Simulation summary

Task: estimate the r²SCAN result for ordered Si0.375Ge0.625 (#215).
Answer: volume 22 Å³/atom

Task: estimate the PET-OMat-S (machine-learned potential) result for Nb3V3RhGa (#146).
Answer: lowest optical phonon at the zone centre (negative if imaginary) 125.9 cm⁻¹

Q: What does GGA-PBEsol give for Zr3CuN (Cmcm)?
A: The lowest optical phonon at the zone centre (negative if imaginary) is 90.85 cm⁻¹.

Experiment gives YbIrIn5 (P4/mmm) a volume of 22.57 Å³/atom (diffraction).
Task: estimate the r²SCAN result for YbIrIn5 (P4/mmm).
Answer: volume 23 Å³/atom

Task: estimate the GGA-PBEsol result for HfZr4N4 (#87).
Answer: formation energy -1.8 eV/atom

Task: estimate the r²SCAN result for Sr2AuCd3 (Imm2).
Answer: density of states within about 0.2 eV of the Fermi level 0.639 states/eV per atom

Q: What does HSE give for Sc2SnSb (#63)?
A: The lowest optical phonon at the zone centre (negative if imaginary) is 40.91 cm⁻¹.

Q: What does r²SCAN give for W2S (#12)?
A: The density of states within about 0.4 eV of the Fermi level is 0.493 states/eV per atom.

Q: What does HSE give for RbTe (#189) (pressure: 1 GPa)?
A: The volume is 45 Å³/atom.

Q: What does r²SCAN give for AgAlSnS4 (C2)?
A: The formation energy is -0.7 eV/atom.

Task: estimate the PET-MAD-S 1.6 (machine-learned potential) result for Zn4Be3Se3Te4 (#160).
Answer: shear modulus (Hill average) 32.03 GPa, Young's modulus (Hill average) 80.61 GPa, elastic constant C11 103.4 GPa, elastic constant C12 33.54 GPa, elastic constant C13 27.87 GPa and elastic constant C33 115.0 GPa

Task: estimate the optPBE-vdW result for ordered Hg0.6Zn0.4S (#160) (biaxial ε_∥ = +2%, (11-20) plane).
Answer: energy relative to the unstrained cell 5.133 meV/atom and mean in-plane stress, positive in tension 1.764 GPa

Q: What does r²SCAN give for V4Pd5Pt3 (#5) (biaxial ε_∥ = +4.5%, (001) plane) (remark: doubtful)?
A: The energy relative to the unstrained cell is 39.09 meV/atom.

Task: estimate the GGA-PBEsol result for Al2SSe2 (#9) (under uniaxial strain of +1% in the [001] direction).
Answer: energy relative to the unstrained cell 0.460 meV/atom and uniaxial stress, positive in tension 0.660 GPa

Q: What does PET-OMat-S (machine-learned potential) give for Mn3Co4Pd (#115)?
A: The formation energy is 0.1 eV/atom.

Task: estimate the HSE result for FePtF6 (#148).
Answer: largest spin moment on one atom 4.175 μB